Simulation summary

- NaCl-type TmTe, valence configuration includes 4f: PBE+U TO phonon at Γ 100 cm⁻¹; vs observed: zone-centre TO phonon 115 cm⁻¹ (IR reflectivity)
- Na3As-type Na3Sb, at the r2SCAN+rVV10 geometry: G0W0 and the Wannier-Mott model, for the lowest exciton, which may be dark or indirect (remark: with the binding by the Wannier–Mott model) calculated optical gap 1.47 eV; vs observed: band gap 1.1 eV (α)
- NaCl-type GdN: optB88-vdW formation energy -1.81 eV per atom; vs observed: formation enthalpy -331 kJ/mol (rock salt)
- NaCl-type YbSe: OFR2 calculated band gap 0.00 eV; vs observed: optical gap 1.5 eV (optical absorption)
- antiferroelectric orthorhombic NaNbO3 (No. 57): DFT (r2SCAN) calculated least direct gap 2.91 eV; vs observed: smallest direct gap 4.45 eV (295 K, spectroscopic ellipsometry)
- layered perovskite Sr2RuO4: vdW-DF-cx elastic constant C33 253 GPa, elastic constant C44 63.8 GPa, elastic constant C66 61.1 GPa; vs observed: C33 257.2 GPa (tetragonal layered perovskite, single crystal, 4 K, resonant ultrasound spectroscopy), C44 65.7 GPa (300 K, resonant ultrasound spectroscopy), C66 61.2 GPa (300 K, resonant ultrasound spectroscopy)
- α-BeCl2 (No. 72): r2SCAN+D4 formation energy -1.69 eV per atom; vs observed: formation enthalpy -494 kJ/mol, or -1.71 eV/atom (SiS2 type)
- RuO2 (No. 205): PBE0 volume 9.5 Å³ per atom; vs observed: RuO2 (P42/mnm): volume 10.46 Å³/atom (diffraction)
- rock-salt NaCl (Fm-3m), on the r2SCAN+D4 structure: DFT (r2SCAN) electronic permittivity 2.42; vs observed: electronic permittivity 2.32
- orthorhombic InVO4, r²SCAN-relaxed geometry: mBJ calculated band gap 4.10 eV
- tetragonal BiOCl: revPBE+D3 (remark: without LO-TO splitting) highest zone-center phonon 466 cm⁻¹
- filled skutterudite PrFe4P12: revPBE elastic constant C33 310 GPa, elastic constant C44 111 GPa, elastic constant C66 111 GPa